Computed values

Crystal  Space group  Functional  Result  measured
Ir<sub>2</sub>EuSi<sub>2</sub>  I4/mmm, no. 139  B3LYP  length of lattice vector a 4.153 Å; lattice parameter c 10.509 Å  a = 4.074, c = 10.108 Å (diffraction)
ScGdS<sub>3</sub>  Pnma, no. 62  PBEsol  E<sub>form</sub> -2.07 eV atom⁻¹  -